{"compound": "FrCdCl3", "space_group": "P6_3/mmc", "system": "S_{Cl}, 1 in 18", "method": "DFT-HSE06", "calculated largest eigenvalue gap in the neighborhood of the Fermi level [eV]": 2.476, "calculated energy gap between occupied and unoccupied states [eV]": 1.937, "total spin moment m_s of the cell [Bohr magnetons]": 1, "maximum atom-resolved spin moment [Bohr magnetons]": 0.535}
{"compound": "Cd2STe", "space_group": "R3m", "system": "neutral S vacancy (site 3 of 4), 48-atom cell", "method": "r2SCAN0", "calculated largest eigenvalue gap in the neighborhood of the Fermi level [eV]": 1.540, "calculated energy gap between occupied and unoccupied states [eV]": 1.540}
{"compound": "Mn3WO6", "space_group": "R3", "lab value": "ordered moment 4.2 μB (Ni3TeO6-type, for Mn, 5 K, neutron powder diffraction)", "method": "DFT-HSE06", "calculated largest eigenvalue gap in the neighborhood of the Fermi level [eV]": 2.860, "calculated energy gap between occupied and unoccupied states [eV]": 2.860, "maximum atom-resolved spin moment [Bohr magnetons]": 4.534}
{"compound": "YFe2O4", "space_group": "C2/m", "system": "neutral Va_{Y}, 28-atom cell", "method": "DFT-r2SCAN", "calculated largest eigenvalue gap in the neighborhood of the Fermi level [eV]": 0.712, "calculated energy gap between occupied and unoccupied states [eV]": 0.000}